Calculated properties

PBEsol gives Rb2GaAlSn4 (Cc) (temperature: 300) a PBEsol phonon thermal conductivity in the c direction at 300 K from the Boltzmann transport equation of 0.38 W/(m K).

r2SCAN predicts that orthorhombic Sr₂ZrO₄ (Pbca) has a formation energy of -3.4 eV per atom.

r2SCAN predicts that hexagonal CaSe (10-10) (P6₃/mmc) has a specific surface energy of 0.7 J m⁻².

Boltzmann equation in PET-MAD, on a structure that the potential relaxed and DFT didn't gives chalcopyrite MgSiN2 (I-42d) (temperature: 300) a directionally averaged lattice contribution to the thermal conductivity at 300 K (MLFF + BTE) of 54.91 W/(m K), a lattice contribution to the thermal conductivity at 300 K, maximum over all directions (Boltzmann transport, machine-learnt potential) of 56.60 W/(m K), a lowest directional lattice thermal conductivity at 300 K from the Boltzmann transport equation with a machine-learning interatomic potential of 51.54 W/(m K), a ratio of maximum to minimum directional lattice thermal conductivity at 300 K from the Boltzmann transport equation with a machine learning interatomic potential of 1.10, a MLIP-BTE average κ_lat at 300 K with no isotope scattering of 58.48 W/(m K) and an average fractional linewidth Γ/ω at T = 300 K from the phonon BTE with an ML potential of 0.39 %. In experiments on MgSiN2 (Pna21), the thermal conductivity is 23 W/(m K) (polycrystal, 300 K).

r2SCAN gives cubic TbB₁₂ (Fm-3m) a crystal density of 4.55 g cm⁻³, a signed distance to the hull of all other phases (positive above) of -10 meV/atom and a DOS at the Fermi level of 0.07 per eV per atom. In the lab, it shows a density of 4.53 g/cm³ (UB12 type).

r2SCAN+rVV10 predicts that orthorhombic Bi₂GaO₅ (Cmc2₁) has a formation energy of -1.4 eV per atom.

vdW-DF-cx predicts that monoclinic ThTeSe₂ (Pm) has a magnetic moment of 0.0 μB/atom.

r2SCAN+rVV10 predicts that CsBaSb (Pnma) has a volume per atom of 47 A^3/atom.

r2SCAN gives monoclinic Zr₂CuSb₃ (P2₁/m) a crystal density of 7.50 g cm⁻³, a cohesive energy of 4.34 eV per atom and a DOS at the Fermi level of 0.346 per eV per atom.

Boltzmann equation in the hybrid HSE06 gives SrZnGaSi5As2 (P-3m1) (temperature: 300) an orientationally averaged κ_ph at T = 300 K from the BTE with HSE06 force constants of 12.17 W/(m K), a lattice thermal conductivity along the least conductive direction at 300 K (BTE, HSE06) of 2.61 W/(m K), a lattice thermal conductivity anisotropy ratio κ_max/κ_min at 300 K (BTE, HSE06) of 6.50, an average phonon linewidth as a percentage of frequency at 300 K from a BTE calculation at the HSE06 level of 0.82 % and a proportion of lattice thermal conductivity due to interband phonon tunnelling at 300 K (Boltzmann transport, HSE06) of 2.74 %.

r2SCAN gives chalcopyrite CaGeN₂ a volume per atom of 13 A^3/atom.

PBEsol predicts that LiMgMn2GeAs (P4mm) has a magnetic moment of 0.0 μB/atom.